First-principles data

Compound, Symmetry, System, expt., Method, Remark, Result
Ba2CuZnGe2, P-6m2, at the lattice parameters of Ba2CuZnSn2, -, r2SCAN, -, N(E) within ~0.2 eV of EF 0.637 states/eV per atom; ħω_p (directional average) 2.825 eV; Drude plasma frequency for light polarized in the basal plane 3.452 eV; orientation-averaged ρλ product 35.77 10⁻¹⁶ Ω m²; in-plane ρ0 × λ (⊥ c) 24.08 10⁻¹⁶ Ω m²
Zn6S5Te, Cm, +2% uniaxial strain parallel to [010], -, HSE06, -, computed band gap 1.94 eV
Zn2HgAsI3, Pm, -, -, PBEsol+D3(BJ), -, directionally averaged hole effective mass (harmonic mean) 0.324 m_e
nickel(II) telluride (NiTe), R3m, -, -, PBEsol, without LO-TO splitting, highest phonon wavenumber at q = 0 (without LO–TO splitting) 253 cm^-1
Sn5SSe2Te2, R3m, on the lattice of Ge5SSe2Te2, -, LDA, -, N(E) within ~0.2 eV of EF 0.125 states/eV per atom
Rh3CoGa2, P-3m1, -, -, PBEsol, -, C13 152.8 GPa; C33 355.7 GPa; C44 78.25 GPa; largest atomic spin magnetic moment 1.871 μB; Poisson's ratio from the Hill-averaged bulk and shear moduli 0.341; polycrystalline longitudinal sound velocity 5.534 km s⁻¹
T′-lanthanum cuprate, I4/mmm, +2% (001) biaxial strain, -, PBEsol, doubtful, c-axis resistivity due to electron-phonon scattering at 300 K 32860 uOhm cm
Rb2MgThSe4, P2/m, -, -, r2SCAN+D3(BJ)+SOC, -, directionally averaged hole effective mass (harmonic mean) 0.762 m_e
LaPtAl4Ge2, R-3m, at the lattice parameters of LaNiAl4Ge2, -, HSE12, -, computed band gap 0.00 eV
BaSn2Te3, P-3m1, -, -, PBEsol, -, directionally averaged hole effective mass (harmonic mean) 0.176 m_e; Hill shear modulus 23.23 GPa; Young's modulus E in the Hill approximation 58.64 GPa; C11 68.49 GPa; C12 17.80 GPa
Re3Se4Te2, P-3m1, -, -, rVV10, -, lowest Γ-point phonon frequency excluding acoustic modes (imaginary reported as negative) 16.53 cm^-1
Sn3Ge3Se2S2Te2, Cm, -, -, PET-OMAD-S (machine-learned potential), -, Hill shear modulus 20.14 GPa; Young's modulus E in the Hill approximation 51.71 GPa; highest zone-center phonon frequency of the computed cell 209.3 cm^-1; mixing energy relative to Sn3Ge3Se4Te2 and Sn3Ge3S4Te2 in the Cm structure -2.705 meV atom⁻¹; Poisson's ratio from the Hill-averaged bulk and shear moduli 0.284; polycrystalline longitudinal sound velocity 3.375 km s⁻¹
HgZn5S3Se3, P3m1, -, -, r2SCAN+D3(BJ), -, cell volume per atom 21.8 A^3/atom
WPtRh, P4/nmm, -, -, HSE06, -, enthalpy of formation -0.10 eV/atom
C54 TiSi2, Fddd, -, -, optB88-vdW, -, N(E) within ~0.4 eV of EF 0.381 states/eV per atom
Ti2CuAl3, P3m1, -, -, MS-PBEl, -, cell volume per atom 16.0 A^3/atom
CaLa2Te3, P-3m1, -, -, HSE06, without LO-TO splitting, highest phonon wavenumber at q = 0 (without LO–TO splitting) 167 cm^-1
SrGe2Se3, P-3m1, -, -, HSE06, -, enthalpy of formation -0.78 eV/atom
Y2Ag, I4/mcm, -, -, PET-OMat-S (machine-learned potential), without LO-TO splitting, highest phonon wavenumber at q = 0 (without LO–TO splitting) 136 cm^-1
LaCu2HgSi, I4mm, -, -, PBEsol, -, computed band gap 0.00 eV
TiAs, P-6m2, -2% biaxial strain in the (0001) plane, -, MACE-MPA-0 (machine-learned potential), -, strain energy 4.488 meV atom⁻¹; average in-plane stress (tensile positive) -2.125 GPa
Pb3Sn2S4Se, R3m, -, -, PET-OMAD-S (machine-learned potential), -, enthalpy of formation -0.51 eV/atom
AgNaCu2Se2, P-3m1, -, -, LAK, -, computed lowest direct band-gap energy E_dir 0.277 eV
antimony(III) oxyfluoride (SbOF), P21, -, -, HSE06+D3(BJ), -, computed band gap 4.00 eV
MgCdZnTe2Se, C2, -, -, r2SCAN+SOC, -, cell volume per atom 30.1 A^3/atom
Cd2Be2SSe3, P3m1, -, -, SevenNet-0 (machine-learned potential), -, C44 13.90 GPa; Poisson's ratio from the Hill-averaged bulk and shear moduli 0.354; polycrystalline longitudinal sound velocity 4.221 km s⁻¹; transverse elastic wave velocity in the polycrystal 2.007 km s⁻¹; θD^el 238.3 K
LiMg3Zn6Al2, R3m, -, -, MACE-MPA-0 (machine-learned potential), -, bulk modulus B 52 GPa
Li2AlGaS3Se, P1, -, -, r2SCAN, -, directionally averaged hole effective mass (harmonic mean) 0.692 m_e; highest zone-center phonon frequency of the computed cell 433.4 cm^-1; mixing energy relative to Li2Ga2S3Se and Li2Al2S3Se in the C2 structure 0.824 meV atom⁻¹
YSc3In2N6, P3m1, -, -, rev-vdW-DF2, -, cell volume per atom 12.4 A^3/atom
CrAl5, P6322, at the lattice parameters of MoAl5, -, SCAN+rVV10, -, N(E) within ~0.4 eV of EF 0.303 states/eV per atom
corundum-type In2O3, R-3c, -, volume = 12.61 Å³/atom (diffraction), PET-OMAD-S+D3(BJ) (machine-learned potential), -, cell volume per atom 12.6 A^3/atom
WNbC2, R3m, -, -, r2SCAN, -, computed band gap 0.00 eV